Crystal, Symmetry, Case, Theory, Remark, Calculated energy gap [eV], lab value
Hg5 Mg1 S2 Te4, "P3m1, no. 156", (0001) in-plane biaxial strain of -1.2%, N12-SX, -, 0.00, -
TaNbC2, P-6m2, at 10 GPa, optB88-vdW, -, 0.00, -
CrPd2, P21/m, +2.4% biaxial strain in the (001) plane, r²SCAN, -, 0.00, -
F3 La1, "P63/mmc, no. 194", [0001] axis strained uniaxially by -2%, vdW-DF3-opt2, -, 6.20, unstrained F3 La1 (P-3c1): band gap 10.0 eV (approximate value)
InGaB2As4, Cm, -, r²SCAN, -, 0.42, -
Ba2 Bi1 O6 Ta1, "Pmm2, no. 25", [010] axis strained uniaxially by -1%, HSE06@PBE, -, 3.01, "Ba2 Bi1 O6 Ta1 (R-3): band gap 3.2 eV (film, 40 nm, optical absorption)"
Ni1 P1 W1, "P-62m, no. 189", [0001] axis strained uniaxially by -2.4%, HSE06, -, 0.00, -
O8 Si1 Zr3, "I-42m, no. 121", -, DD-RSH-CAM, -, 6.96, -
C1 Ga1 Ti2, "R3m, no. 160", [1-100] axis strained uniaxially by -2%, HISS+SOC, -, 0.00, -
HfCoNiSi2, Cccm, +2.4% biaxial strain in the (001) plane, AM05, -, 0.00, -
Ag1 Ba1 Ga1 Mg1, "R3m, no. 160", external pressure of 6 GPa, PBEsol+D3(BJ)+SOC, -, 0.00, -
Hf2 S8 Sn1 Zr1, "P1, no. 1", -, GW (G0W0@r2SCAN), -, 1.62, -
C8H16N2O8S2, "P-1, no. 2", "-1.5% uniaxial deformation along [001], cell otherwise fixed", LDA, -, 3.01, -
SiO2, Cc, -, HSE06, -, 7.42, "SiO2 (quartz, P3121): band gap 9.0 eV (approximate)"
Ta2VO6, P42/mnm, -, r2SCANh, not the ground state, 1.08, -
C15 PuPt2, -, -, rMS-RPBEl, -, 0.00, "band gap 0 eV (MgCu2 type, metallic, no gap)"
Au2 Lu3 Pt1, "P4/mmm, no. 123", -, HSE06, -, 0.00, -
In3 Sc3 Se8 Sn1, "R-3m, no. 166", external pressure of 4 GPa, PBEsol, -, 0.00, -
Pb4 Se2 Te3 Zn1, "I4mm, no. 107", -, LC-ωPBE+SOC, -, 2.92, -
HfPd, P4/nmm, "+3% biaxial strain in the (110) plane, other dimensions held", HSE06, -, 0.00, -
Al2 Ir1 Sr2, "C2/m, no. 12", -, PBEsol, -, 0.00, -
Fe2 S6 Te1, "P42/mnm, no. 136", external pressure of 15 GPa, r²SCAN, -, 0.00, -
Ag1 Fr3 K2 P1 Sb1, "R3m, no. 160", -, HSE06, -, 1.27, -
Bi1 Ce1 Te1, "P4/nmm, no. 129", (100) in-plane biaxial strain of -3%, r²SCAN, -, 0.00, -
RhAl2, Fm-3m, -, HSEsol, -, 0.00, -
Ag1 Ga1 Ni1 Sc1, "P-6m2, no. 187", -, PBEsol, -, 0.00, -
Cd7 S7 Se1 Zn1, "R3m, no. 160", -, HSE06, -, 2.11, -
Re1 S8 W1 Zr2, "Pmm2, no. 25", "+3% shear, axes [100] and [001]", HSE06, -, 0.00, -
Bi2 Ca1 O6 Ti1, "P-6m2, no. 187", -, HSE06, doubtful: two programs disagree under PBEsol, 1.43, -
O2 Se1 Y4, "R-3m, no. 166", (11-20) in-plane biaxial strain of -0.5%, HSE06, -, 0.00, -
Al3SiCP2N, Pm, on the lattice of Ga3SiCP2N, HSE06, -, 1.32, -
Ag4 O1 S1 Sn2 Te6 Zn2, "Cm, no. 8", -, PBEsol, -, 0.00, -